{"formula": "tetragonal yttrium niobate", "sg": "I41/a", "xc": "MACE-MPA-0 (machine-learned potential)", "volume per atom [Å^3/atom]": 13.0, "lab value": "YNbO4 (C2/c): volume = 12.22 Å³/atom (diffraction)"}
{"formula": "In5PSb4", "sg": "R3m", "case": "under biaxial strain of -1.5% in the (0001) plane", "xc": "MACE-MPA-0 (machine-learned potential)", "remark": "without LO-TO splitting", "highest phonon wavenumber at q = 0 (without LO–TO splitting) [cm⁻¹]": 281}